First-principles data

Mn3Cu4Si (space group P-6m2, hexagonal); r2SCAN; average volume per atom 13 Å^3/atom
ScF3 (space group P-62c); r2SCAN; average volume per atom 18 Å^3/atom; vs observed: ScF3 (Pm-3m): volume = 16.15 Å³/atom (300 K, diffraction)